| Compound | Symmetry | System | Functional | Remark | Result | expt. |
|---|---|---|---|---|---|---|
| K2MgH4 | No. 139 | +1.2% isotropic strain within the (001) plane | PBE0@PBE | - | calculated lowest direct bandgap 5.678 eV | - |
| ScFe6Sn6 | No. 191 | - | DFT (PBE) | - | largest local spin magnetic moment μ_spin 2.300 Bohr magnetons | - |
| calcium titanate | No. 99 | lattice fixed to that of SrTiO3 | r²SCAN+D3(BJ)-ATM | - | low-frequency dielectric constant 459.9 | unstrained CaTiO3 (Pnma): static permittivity 170 (ceramic, at 2 GHz) |
| Si5Ge3Sn2 | No. 160 | - | GFN1-xTB (tight binding) | - | V/N 24.3 Å³/atom | - |
| Zn4S3Te | No. 156 | - | PET-MAD-S 1.6 (machine-learned potential) | - | V/N 21.7 Å³/atom | - |
| HfZr4Ti3Si8 | No. 6 | - | DFT (PBE) | - | V/N 16.7 Å³/atom | - |
| Pb2CdSn3Te6 | No. 123 | -1% uniaxial deformation along [110] | DFT (PBEsol) | - | mean ε_trans 0.052 % | - |
| stannite copper cadmium tin selenide | - | under an applied pressure of 1 GPa | DFT (r2SCAN) | - | V/N 24.2 Å³/atom | Cu2CdSnSe4 (I-42m) at ambient pressure: volume 24.26 Å³/atom (diffraction) |
| CoPt2Ni | No. 166 | - | SCAN | - | calculated E_gap 0.00 eV | - |
| B2 IrAl | - | - | LDA (VWN) | doubtful | near-Fermi-level density of states (DOS, window half-width ≈ 0.2 eV) 0.298 states/eV per atom | - |
| AgIn2 | No. 139 | relaxed from Fmmm | WC | - | calculated E_gap 0.00 eV | AgIn2 (C16, I4/mcm): band gap 0 eV (a metal, no gap) |
| InGaAlAs3 | Fdd2 | - | PET-OMAD-S (machine-learned potential) | - | V/N 24.5 Å³/atom | - |
| C15 Laves phase BaPd2 | No. 227 | - | DFT (PBEsol) | - | Hill shear modulus 31.66 GPa; Hill-averaged Young's modulus 85.04 GPa; C11 118.7 GPa; C12 75.96 GPa; C44 41.25 GPa; Voigt-Reuss-Hill Poisson ratio ν_VRH 0.343 | - |
| KBiHf2O6 | No. 225 | - | MACE-MPA-0 (machine-learned potential) | - | V/N 14.0 Å³/atom | - |
| MgZn2O3 | No. 119 | - | DFT (PBEsol) | - | lowest zone-center optical phonon frequency (negative if imaginary) 113.0 1/cm; direction-averaged optical dielectric constant 4.221; polarization-averaged long-wavelength refractive index 2.055 | - |
| MnMoS3 | P21/m | on the lattice of TiMoS3 | DFT (PBEsol) | - | near-Fermi-level density of states (DOS, window half-width ≈ 0.2 eV) 0.527 states/eV per atom; spin polarisation near the Fermi level -12.42 %; largest local spin magnetic moment μ_spin 2.500 Bohr magnetons | - |
| calcium selenide | No. 225 | lattice fixed to that of CaS | hybrid DFT (HSE06) | - | calculated E_gap 2.76 eV | unstrained CaSe (NaCl type, Fm-3m): band gap 3.85 eV (single crystal, 2 K, indirect, X conduction band to Gamma valence band) |
| InGa3Se3S | No. 156 | - | PET-OMat-S+D3(BJ) (machine-learned potential) | - | V/N 24.8 Å³/atom | - |
| Sc2LuAlO6 | No. 187 | under an applied pressure of 6 GPa | WC | - | calculated E_gap 3.46 eV | - |
| TaWAl6 | No. 187 | - | DFT (PBEsol) | - | near-Fermi-level density of states (DOS, window half-width ≈ 0.2 eV) 0.610 states/eV per atom | - |
| Ga2B3As5 | R3m | - | PET-MAD-S 1.6 (machine-learned potential) | - | formation energy -0.05 eV/atom | - |
| Li3Fe3PtO8 | R-3m | - | PET-OMat-S (machine-learned potential) | not the ground state | V/N 10.3 Å³/atom | - |
| InB3N2As2 | No. 44 | - | DFT (LDA) | - | electron effective mass 0.42 mₑ | - |
| ferroelectric lithium tantalate | - | - | DFT (PBEsol) | - | bulk elastic modulus 132 GPa | bulk modulus 126.36 GPa (trigonal, 298 K, Hill average of measured adiabatic single-crystal elastic constants) |